First-principles data

Calculations on hexagonal HgO (P3121) with r2SCAN+D3(BJ) yield a V/N of 16.2 Å^3/atom. Measurements on HgO (Imm2) find a volume of 16.13 Å³/atom (diffraction). With PBE, we obtain for CsGaS2-mC16 (C2/c) (+1% uniaxial strain along [010]) a lattice parameter a of 7.693 Å, a unit-cell parameter b of 12.52 Å, a lattice parameter c of 6.002 Å, a crystallographic density D_x of 3.326 g/cm3, an avg. NN distance r_NN of 2.682 Å and a shortest bond length from S to its first coordination sphere of 2.325 Å. Experiment gives CsGaS2 (monoclinic TlGaSe2 type, layered, C2/c) a = 10.572, b = 10.571, c = 16.085 Å (single crystal, 293 K, single-crystal XRD, on the paper's own axes). Calculations on Si2CGe (P-6m2, No. 187) (at a pressure of 8 GPa) with rev-vdW-DF2 yield a crystallographic density D_x of 4.057 g/cm3, an avg. NN distance r_NN of 2.224 Å, a shortest bond length from Ge to its first coordination sphere of 2.207 Å, a maximum first-shell bond length around germanium of 2.242 Å and a relative volume variation of -31.70 %. Calculations on a 2D sheet of SnGeSeTe with rev-vdW-DF2 (remark: doubtful) yield an electron affinity of 3.53 eV. With PBE+D3, we obtain for CdSiN2 (R3m, No. 160) (at a pressure of 4 GPa) (remark: without LO-TO splitting) a highest Γ-point phonon frequency of 1087 cm^-1. With HSE06@PBE, we obtain for Al3AsSb2 (Imm2, No. 44) (under biaxial strain of +1.6% in the (001) plane) a calculated smallest direct gap of 1.747 eV. With PET-OMat-S (machine-learned potential), we obtain for WMo2Ni2 (C2/m, No. 12) (uniaxially strained by +1% along [100]) a V/N of 13.9 Å^3/atom. Calculations on MoSiC2 (P3m1) (-1.5% uniaxial strain along [0001]) with r2SCAN yield an average transverse strain of 0.356 %. Calculations on CaScNH2 (P-6m2) with rev-vdW-DF2 yield a calculated smallest direct gap of 0.586 eV. With PBEsol, we obtain for SnSi5 (Imm2, No. 44) (at a pressure of 1.5 GPa) a calculated electronic band gap of 0.19 eV. Calculations on cadmium metal (Fm-3m, No. 225) with PBEsol yield a crystallographic density D_x of 9.030 g/cm3, an avg. NN distance r_NN of 3.081 Å, a lattice parameter a of 4.357 Å and an average nearest-neighbor distance at the 12-coordinate Cd site of 3.081 Å. In experiments on Cd (hexagonal, P63/mmc), the density is 8.642 g/cm³ (293 K). With GLLB-SC, we obtain for a 2D sheet of ZrPtS4 (in-plane uniaxial ε = +2%, ⊥ shortest lattice translation) a calculated smallest direct gap of 1.804 eV. Calculations on IrNiCu (P3m1, No. 156) with LDA (remark: doubtful: it includes the strain energy of another functional's geometry) yield a formation energy of 0.14 eV atom⁻¹. Calculations on strontium aluminum niobate (P4/mmm, No. 123) with PBEsol yield an average electron effective mass of 0.82 mₑ. With PET-MAD-S 1.6 (machine-learned potential), we obtain for MgZn3Te4 (I-42m) (-0.8% uniaxial strain along [110]) a strain energy per atom of 0.314 meV/atom and an applied uniaxial stress (σ > 0 for tension) of -0.434 GPa. With MACE-MPA-0 (machine-learned potential), we obtain for Ti4S7Te (R3m, No. 160) a V/N of 21.0 Å^3/atom. With PBE, we obtain for MoRu (P-6m2) (remark: doubtful: it includes the strain energy of another functional's geometry) an energy relative to the Amm2 phase of -98.37 meV/atom. Calculations on TiTaNbRu3 (Pmm2, No. 25) (at a pressure of 4 GPa) with r2SCAN yield a D(E) averaged from about 0.4 eV below to about 0.4 eV above E_F of 0.733 states/eV per atom. Calculations on Cu2PbSnS5 (P3m1, No. 156) with LDA yield a V/N of 18.1 Å^3/atom. With PET-OMAD-S (machine-learned potential), we obtain for Mo2Si3Ge (Amm2, No. 38) (remark: without LO-TO splitting) a highest Γ-point phonon frequency of 388 cm^-1. Calculations on Na2MgCd (P63/mmc, No. 194) with r2SCAN+SOC yield a formation energy of 0.01 eV atom⁻¹. Calculations on calcium iodide (Pnnm, No. 58) (uniaxially strained by +0.8% along [010]) with PBEsol yield a lattice parameter a of 6.977 Å, a unit-cell parameter b of 7.543 Å, a lattice parameter c of 4.541 Å, a crystallographic density D_x of 4.084 g/cm3, an avg. NN distance r_NN of 3.088 Å and a shortest bond length from I to its first coordination sphere of 3.088 Å. In experiments on unstrained CaI2 (P-3m1), the density is 3.96 g/cm³ (288 to 298 K). With LDA, we obtain for VPtSe2Te2 (Pm, No. 6) (remark: doubtful) a D(E) averaged from about 0.2 eV below to about 0.2 eV above E_F of 0.532 states/eV per atom and a spin polarization P close to the Fermi level of 46.04 %. With PET-OMat-S (machine-learned potential), we obtain for SrAsFeSnO6 (R3, No. 146) a lowest optical-branch frequency at the BZ center (negative for an imaginary mode) of 65.43 cm^-1. With MACE-MPA-0 (machine-learned potential), we obtain for Sr3O2S (P-3m1, No. 164) a B_0 of 65 GPa. With MACE-MPA-0 (machine-learned potential), we obtain for TaRuCo2 (P4/mmm, No. 123) a G_H of 111.1 GPa, an isotropic Young's modulus in the Voigt–Reuss–Hill (VRH) scheme of 290.4 GPa, a C11 of 374.8 GPa, a C12 of 234.7 GPa, a C13 of 192.2 GPa and a C33 of 301.4 GPa. Calculations on MgCdGa2Al2O8 (Imm2, No. 44) with PBEsol yield a V/N of 10.5 Å^3/atom. With optB88-vdW, we obtain for Pb2MoO5 (C2/m) (+1% uniaxial strain along [100]) a calculated smallest direct gap of 2.936 eV. Calculations on 4H-ZnS (P63mc) (started as P63mc (form 1)) with r2SCAN yield a calculated smallest direct gap of 2.604 eV. Experiment gives it a band gap of 3.85 eV (4H). Calculations on Zr2Nb3N5 (R-3m, No. 166) with PET-OMAD-S (machine-learned potential) (remark: without LO-TO splitting) yield a highest Γ-point phonon frequency of 554 cm^-1. With rev-vdW-DF2, we obtain for β-tetraphosphorus pentasulfide (sheared by +3.6% between the [100] and [010] axes) a strain energy per atom of 1.008 meV/atom and a τ_shear of 0.395 GPa. With PBEsol, we obtain for Li2MnO2 (P-3m1, No. 164) (uniaxially strained by +0.5% along [0001]) a lowest optical-branch frequency at the BZ center (negative for an imaginary mode) of 157.5 cm^-1.